formula & symmetry & case & theory & volume per atom [A^3/atom] & experiment \\
\hline
Bi$_{4}$Zn$_{3}$Sb$_{2}$ & P$\bar{1}$, #2 & - & r2SCAN+rVV10 & 27.5 & - \\
BeZnTe$_{2}$ & P$\bar{4}$m2, #115 & - & HSEsol & 24.8 & - \\
Cu2MnTe2 & F-43m & - & r2SCAN & 21.7 & - \\
Y35ScMo6O72 & P1 & - & r2SCAN & 13.4 & - \\
Er9Ni18Al27N & P-6m2 & no spin & r2SCAN & 15.2 & - \\
LiCu24Al7 & Imm2 & - & r2SCAN & 12.0 & - \\
MgFeIr & Imma & - & r2SCAN & 15.4 & - \\
Ga$_{2}$Ca$_{5}$N$_{4}$ & Cmce, #64 & - & PBEsol & 17.1 & - \\
Mn$_{2}$Sc & Cmcm, #63 & - & r2SCAN & 16.7 & - \\
CsLiZnTe2 & I-4m2 & - & r2SCAN+rVV10 & 30.7 & - \\
Zr4MoC5 & R-3m & - & PBEsol & 12.1 & - \\
SrNi$_{2}$P$_{2}$O$_{8}$ & P$\bar{1}$, #2 & - & r2SCAN+U & 11.6 & volume 11.50 Å³/atom (diffraction) \\